We ran PW91 on Si and found that its calculated band gap is 0.63 eV. Measurements on it find a band gap of 1.12 eV (diamond structure).
When Ba$_{2}$CaZr$_{3}$O$_{9}$ [Cmmm] is calculated with HSE06 hybrid DFT, the calculated band gap is 4.77 eV.
When Pb2HfTiSe6 [Pmm2] is calculated with DFT (PBE) (remark: doubtful: the gap is so narrow that the bands may be inverted), the directionally averaged hole effective mass (harmonic mean) is 0.470 m0.
We ran DFT (PBE) on Al2SiO5 [Pnnm] (-1.5% biaxial strain in the (001) plane) and found that its length of lattice vector a is 7.759 Å, its b is 7.861 Å, its c is 5.663 Å, its ρ$_{calc}$ is 3.116 g cm⁻³, its mean nearest-neighbour distance is 1.709 Å and its minimum distance from O to its nearest neighbors is 1.629 Å. When Al2SiO5 (Pnnm) is measured, a = 7.799, b = 7.905, c = 5.559 Å (295 K, diffraction, on the paper's own axes). When unstrained Al2SiO5 (andalusite, Pnnm) is measured, the density is 3.145 g/cm³ (natural chiastolite, crystal density).
We ran DFT (PBE) on an ultrathin sheet of PbGeCTe (-1% in-plane biaxial strain) and found that its mean nearest-neighbour distance is 2.279 Å, its thickness between the outermost atoms is 5.708 Å, its minimum distance from Pb to its nearest neighbors is 2.428 Å and its longest center-to-vertex distance in the Pb coordination polyhedron is 2.428 Å.
When ScTlMo$_{2}$O$_{8}$ [P$\bar{3}$m1] (uniaxially strained by -1.2% along [0001]) is calculated with DFT (PBEsol), the length of lattice vector a is 5.821 Å, the c is 7.258 Å, the ρ$_{calc}$ is 4.438 g cm⁻³, the mean nearest-neighbour distance is 1.883 Å, the minimum distance from Mo to its nearest neighbors is 1.725 Å and the longest center-to-vertex distance in the Mo coordination polyhedron is 1.783 Å.
We ran AM05 on InAlN2 [P3m1] and found that its formation energy per atom is -0.68 eV/atom.
When cubic perovskite KPbCl$_{3}$ is calculated with LAK, the average electron effective mass is 0.31 m0.
We ran DFT (PBEsol) on B2 NiAl [Pm$\bar{3}$m] (uniaxial strain ∥ [111]: +2%, transverse dimensions constant) (remark: without LO-TO splitting) and found that its highest Γ-point phonon frequency is 300 cm-1.
We ran HSE06 hybrid DFT on an ultrathin sheet of WS$_{2}$ (+0.75% in-plane biaxial strain) (remark: doubtful: the step to a band edge, which was taken from another method's bands, may not hold here) and found that its calculated band gap is 2.19 eV.
We ran PET-OMat-S (machine-learned potential) on ZrTiSi$_{2}$ [Pmn2$_{1}$] (uniaxially strained by +3% along [100]) and found that its E$_{strained}$ − E$_{unstrained}$ is 7.633 meV per atom and its stress along the uniaxial loading direction (positive for tension) is 5.403 GPa.
We ran DFT (PBEsol) on KTaO3 [Pm-3m] (-1.6% biaxial strain in the (001) plane) and found that its calculated band gap is 2.11 eV. Experiment gives unstrained KTaO3 (Pm-3m) a band gap of 3.55 eV (295 K, spectroscopic ellipsometry).
We ran PET-OMat-S (machine-learned potential) on Y4InN5 [R-3m] and found that its formation energy per atom is -1.39 eV/atom.
When Cd$_{4}$Se$_{2}$STe [Pmm2] is calculated with DFT (PBE), the average electron effective mass is 0.06 m0.
When ZnGeN2 [R3m] (+0.8% biaxial strain in the (0001) plane) is calculated with PET-MAD-S 1.6 (machine-learned potential), the V/N is 11.7 Å3/atom. Experiment gives unstrained ZnGeN2 (Pna21) a volume of 11.40 Å³/atom (diffraction).
We ran HSE06 hybrid DFT on an ultrathin sheet of HfS$_{3}$ and found that its calculated smallest direct gap is 2.001 eV.
We ran DFT (PBEsol) on perovskite RbMnF$_{3}$ [Pm$\bar{3}$m] and found that its polycrystalline shear modulus in the Voigt-Reuss-Hill approximation is 30.65 GPa, its VRH-averaged elastic modulus E is 80.14 GPa, its largest local spin magnetic moment μ$_{spin}$ is 4.102 μB, its Poisson's ratio ν$_{H}$ in the Hill approximation is 0.307, its longitudinal wave velocity of the polycrystalline aggregate is 5.002 km s⁻¹ and its polycrystalline transverse sound velocity is 2.638 km s⁻¹. In the lab, it shows a shear modulus of 34.1 GPa (cubic perovskite, 295 K, Hill average of single-crystal elastic constants, ultrasonic pulse), a Poisson's ratio of 0.283 (perovskite (cubic), 295 K, Hill average from single-crystal constants, ultrasonic pulse), a longitudinal speed of sound of 5.115 km/s (cubic perovskite, 300 K, isotropic Hill average of measured single-crystal elastic constants, ultrasonic pulse) and a transverse speed of sound of 2.811 km/s (cubic perovskite, 295 K, Hill average of single-crystal elastic constants, ultrasonic pulse).
We ran r2SCAN meta-GGA on cubic perovskite PbSnO$_{3}$ and found that its formation energy per atom is -1.58 eV/atom.
We ran r2SCAN meta-GGA on InBr3 [P63/m] and found that its ρ$_{calc}$ is 4.085 g cm⁻³, its mean nearest-neighbour distance is 2.733 Å, its length of lattice vector a is 9.594 Å, its c is 3.616 Å and its average In-site bond length (9 nearest neighbors) is 3.098 Å. In experiments on InBr3 (C2/m), the density is 4.75 g/cm³.
We ran r2SCAN+D4 on KNa2AgO2 [I4mm] (remark: without LO-TO splitting) and found that its highest Γ-point phonon frequency is 539 cm-1.
We ran DFT (PBEsol) on SnSi$_{3}$O$_{8}$ [C2] and found that its V/N is 15.6 Å3/atom.
We ran r2SCAN meta-GGA on InMn3Al2O9 [Cmc21] and found that its net spin moment is 0.00 μB/atom.
We ran DFT-LDA on TiNbO$_{4}$ [I$\bar{4}$m2] and found that its V/N is 11.8 Å3/atom.
We ran DFT (PBEsol) on Ag$_{5}$CuSn$_{2}$ [Pm] (+0.8% isotropic strain within the (001) plane) and found that its V/N is 17.6 Å3/atom.